Simulation summary

According to HSE06, TiAl4GeO10 (Amm2) (on the lattice of Al4HfTiO10) has a computed direct band gap of 5.102 eV.
At the r2SCAN level, cotunnite-type calcium hydride (Pnma) shows a modulus of rigidity (Hill average) of 35.33 GPa, an E_Hill of 85.50 GPa, a Hill-averaged Poisson ratio of 0.210, an aggregate compressional wave velocity VP of 6.992 km s⁻¹ and a speed of sound (shear waves, polycrystal) of 4.237 km s⁻¹.
According to HSE06+BSE, AlBN2 (P-4m2) (at 2.5 GPa) has a n(589 nm) with excitonic effects of 2.250.
At the PBEsol level, AlIn4PAs4 (Imm2) shows a volume per atom of 26.4 Å3/atom.
According to PBEsol, Cu2ScInO2Te2 (P4mm) (at 10 GPa) (remark: without LO-TO splitting) has a highest Γ-point phonon frequency of 547 cm^-1.
At the HSE06 level, SbGa3P2As2 (P3m1) (at 4 GPa) shows a computed band gap Eg of 0.00 eV.
At the MS0 level, GaAu6Hf (P4/mmm) (remark: doubtful: it includes the strain energy of another functional's geometry) shows a formation energy from the elements of -0.23 eV per atom.
According to r2SCAN+SOC, ZrIn2F6 (C2/m) (+1% uniaxial strain along [100]) has a computed band gap Eg of 2.93 eV.
At the r2SCAN level, magnesium silicon nitride (MgSiN2) (R3m) (on the lattice of MgGeN2) shows a computed direct band gap of 1.563 eV. In experiments on MgSiN2 (Pna21), the smallest direct gap is 6.35 eV (film, optical transmittance).
According to PBEsol, Sn2CdPbTe3Se (Pmmm) has a volume per atom of 29.5 Å3/atom.
According to SCAN, SnPt2Sc (P4/mmm) has a DOS within ~0.2 eV of EF of 0.471 states/eV per atom and a mean Fermi speed of 5.900 10⁵ m/s.
According to vdW-DF-cx, BaPdH2 (R-3m) has a lowest zone-centre optic mode frequency (negative when imaginary) of 69.21 cm^-1.